Compound, Method, Estimated Stokes shift of the Ce³⁺ emission [eV], Estimated bandwidth of each component of the Ce³⁺ emission doublet at 300 K [meV]
cubic SrF2, an estimate of Ce³⁺'s light (PBEsol ΔSCF and a learned potential's force constants), 0.09, 123